Experimentally, ZrSe2 (P-3m1) has a smallest direct gap of 1.61 eV. Within rVV10, 1T-ZrSe2 in P-3m1 is found to have a calculated minimum direct band gap of 0.96 eV.
As measured, CsAuI3 (I4/mmm) has a band gap of 1.31 eV (mixed-valence double perovskite, direct). Within SCAN, tetragonal CsAuI3 perovskite in I4/mmm is found to have a calculated minimum direct band gap of 0.86 eV.
Experimentally, YPO4 (I41/amd) has an optical gap of 8.55 eV (powder, 7 K, exciton peak in VUV luminescence excitation spectrum). xenotime YPO4 in I41/amd (on the r2SCAN structure) was studied in mTASK, where its calculated minimum direct band gap equals 8.53 eV.
Within rev-vdW-DF2, RbAg2SbS4 in P3221 is found to have a calculated minimum direct band gap of 0.64 eV.